WMoCo6 (space group P-6m2) (pressurized to 5 GPa) was studied in PBE, where its mean density of states in a window of roughly ±0.2 eV centred on EF equals 0.711 states/eV per atom, its spin polarisation near the Fermi level equals -5.24 % and its highest spin magnetic moment among all atomic sites equals 0.308 μB.

Within PBEsol, GaNbCGe (space group R3m) is found to have a mean density of states in a window of roughly ±0.2 eV centred on EF of 0.564 states/eV per atom and a Fermi-surface average of vF of 3.982 10⁵ m/s.

Within PBE, hexagonal nickel(II) telluride (remark: doubtful) is found to have a mean density of states in a window of roughly ±0.2 eV centred on EF of 0.575 states/eV per atom.

Within revPBE, MoNbN2 (space group P-6m2) (+0.8% strain applied along the [0001] axis) is found to have a mean density of states in a window of roughly ±0.2 eV centred on EF of 0.490 states/eV per atom and a Fermi-surface average of vF of 3.708 10⁵ m/s.

CuScO2 (space group P4/mmm) was studied in PBE+D3(BJ), where its mean density of states in a window of roughly ±0.2 eV centred on EF equals 0.295 states/eV per atom and its Fermi-surface average of vF equals 5.191 10⁵ m/s.

Within r2SCAN, TiPtTe4 (space group P2/m) is found to have a mean density of states in a window of roughly ±0.2 eV centred on EF of 0.449 states/eV per atom, a spin polarisation near the Fermi level of 39.79 % and a highest spin magnetic moment among all atomic sites of 0.252 μB.

Within PBE, rock-salt LaS (space group Fm-3m) is found to have a mean density of states in a window of roughly ±0.2 eV centred on EF of 0.586 states/eV per atom, a Fermi-surface average of vF of 6.808 10⁵ m/s, a polycrystalline shear modulus in the Voigt-Reuss-Hill approximation of 40.72 GPa, a VRH-averaged elastic modulus E of 104.6 GPa, an elastic tensor component C11 of 192.3 GPa and an elastic tensor component C12 of 24.96 GPa.

Within LDA, PrFe2GaSn (space group I4mm) (remark: 4f moments left out) is found to have a mean density of states in a window of roughly ±0.2 eV centred on EF of 1.075 states/eV per atom, a spin polarisation near the Fermi level of -52.62 % and a highest spin magnetic moment among all atomic sites of 1.521 μB.

Within LDA, L21 Rh2CuSn ((001)-plane biaxial strain: +1.2%) is found to have a mean density of states in a window of roughly ±0.2 eV centred on EF of 0.365 states/eV per atom, a Fermi-surface average of vF of 5.430 10⁵ m/s, a strain energy of 2.329 meV/atom and a mean in-plane stress σ∥ (positive = tensile) of 2.353 GPa.

Within TPSS, HfZrCN (space group R3m) is found to have a mean density of states in a window of roughly ±0.2 eV centred on EF of 0.242 states/eV per atom and a Fermi-surface average of vF of 8.535 10⁵ m/s.

Within PBE, NbTaC2 (space group R-3m) (lattice fixed to that of HfTaC2) is found to have a mean density of states in a window of roughly ±0.2 eV centred on EF of 0.380 states/eV per atom.

Within WC, barium disilicide (BaSi2) (space group P-3m1) (lattice fixed to that of CaSi2) is found to have a mean density of states in a window of roughly ±0.2 eV centred on EF of 0.343 states/eV per atom.

Within PBE, Cu3Sn (space group P63/mmc) (at 3 GPa) (remark: doubtful: the k-mesh, or the interpolation on it, may be too coarse) is found to have a mean density of states in a window of roughly ±0.2 eV centred on EF of 0.293 states/eV per atom.

Within RPBE, In2Au2O3Te3 (space group C2) is found to have a mean density of states in a window of roughly ±0.2 eV centred on EF of 0.180 states/eV per atom.

MgZn3S4 (space group Pm-3m) (pressurized to 10 GPa) was studied in PBEsol (remark: doubtful), where its mean density of states in a window of roughly ±0.2 eV centred on EF equals 0.087 states/eV per atom.

Zr2SnO3 (space group P-6m2) was studied in PBE (remark: doubtful: it relaxed to a cell whose proportions differ from the given one's by over 8%), where its mean density of states in a window of roughly ±0.2 eV centred on EF equals 0.627 states/eV per atom.

CaAgGe (space group P-62m) was studied in rSCAN, where its mean density of states in a window of roughly ±0.2 eV centred on EF equals 0.482 states/eV per atom.

Within LDA, W2MoCrN4 (space group P-3m1) (remark: doubtful) is found to have a mean density of states in a window of roughly ±0.2 eV centred on EF of 0.445 states/eV per atom, a polycrystalline shear modulus in the Voigt-Reuss-Hill approximation of 254.7 GPa, a VRH-averaged elastic modulus E of 633.5 GPa, an elastic tensor component C11 of 713.2 GPa, an elastic tensor component C12 of 239.2 GPa and an elastic tensor component C13 of 238.8 GPa.

SbVF8 (space group C2/m) (lattice fixed to that of SbTaF8) was studied in PBE+D3(BJ), where its mean density of states in a window of roughly ±0.2 eV centred on EF equals 0.318 states/eV per atom, its spin polarisation near the Fermi level equals 67.89 % and its highest spin magnetic moment among all atomic sites equals 0.502 μB.

Within revTPSS, cubic zirconium nitride is found to have a mean density of states in a window of roughly ±0.2 eV centred on EF of 0.328 states/eV per atom and a Fermi-surface average of vF of 10.33 10⁵ m/s.

Within PBEsol, CoAuSn8 (space group C222) is found to have a mean density of states in a window of roughly ±0.2 eV centred on EF of 0.384 states/eV per atom, a polycrystalline shear modulus in the Voigt-Reuss-Hill approximation of 32.16 GPa and a VRH-averaged elastic modulus E of 83.32 GPa.

BaEuSn2O6 (space group P4/mmm) was studied in PBEsol (remark: doubtful), where its mean density of states in a window of roughly ±0.2 eV centred on EF equals 0.407 states/eV per atom and its spin polarisation near the Fermi level equals 92.83 %.

Within PBEsol, Ta3Mn3Al2 (space group R3m) (lattice fixed to that of V3Mn3Al2) is found to have a mean density of states in a window of roughly ±0.2 eV centred on EF of 0.823 states/eV per atom and a highest spin magnetic moment among all atomic sites of 0.000 μB.

anti-CdI2-type tantalum hemicarbide ((0001) biaxial strain, ε∥ = +2%, ε⊥ = 0) was studied in WC, where its mean density of states in a window of roughly ±0.2 eV centred on EF equals 0.250 states/eV per atom and its Fermi-surface average of vF equals 3.967 10⁵ m/s.

Within PBE, NiAs-type iron(II) oxide is found to have a mean density of states in a window of roughly ±0.2 eV centred on EF of 0.802 states/eV per atom, a Fermi-surface average of vF of 1.857 10⁵ m/s and a highest spin magnetic moment among all atomic sites of 3.195 μB. As measured, FeO (Fm-3m) has an ordered moment of 4.03 μB (for Fe, for the composition Fe₀.₉₉O, at 8 K, by neutron diffraction, on a powder).

Within LAK, TaNbAl6 (space group Cmmm) is found to have a mean density of states in a window of roughly ±0.2 eV centred on EF of 0.116 states/eV per atom.

Re3Co3Pt2 (space group P-6m2) (under +2.25% shear between [11-20] and [0001]) was studied in PBEsol, where its mean density of states in a window of roughly ±0.2 eV centred on EF equals 0.974 states/eV per atom, its spin polarisation near the Fermi level equals -22.43 %, its highest spin magnetic moment among all atomic sites equals 0.848 μB, its strain energy equals 2.649 meV/atom and its shear stress σs equals 2.861 GPa.

Within r²SCAN+rVV10, PbGe2SnTe5 (space group P3m1) is found to have a mean density of states in a window of roughly ±0.2 eV centred on EF of 0.389 states/eV per atom.

TaReS2Te2 (space group P3m1) ((0001)-plane biaxial strain: -1.5%) was studied in PBE+D3(BJ), where its mean density of states in a window of roughly ±0.2 eV centred on EF equals 0.883 states/eV per atom, its strain energy equals 3.829 meV/atom and its mean in-plane stress σ∥ (positive = tensile) equals -1.856 GPa.

Within PBE, WSiC2 (space group P3m1) ((10-10)-plane biaxial strain: -1.2%) is found to have a mean density of states in a window of roughly ±0.2 eV centred on EF of 0.354 states/eV per atom, a strain energy of 5.182 meV/atom and a mean in-plane stress σ∥ (positive = tensile) of -5.902 GPa.

Within PBE+D3(BJ), ScNbN2I2 (space group P-6m2) (-0.5% strain applied along the [0001] axis) is found to have a mean density of states in a window of roughly ±0.2 eV centred on EF of 0.602 states/eV per atom, a strain energy of 0.103 meV/atom and an axial stress under uniaxial loading (tensile positive) of -0.283 GPa.

Within PBE, ZrTi (space group Pm-3m) is found to have a mean density of states in a window of roughly ±0.2 eV centred on EF of 2.193 states/eV per atom and a Fermi-surface average of vF of 3.033 10⁵ m/s.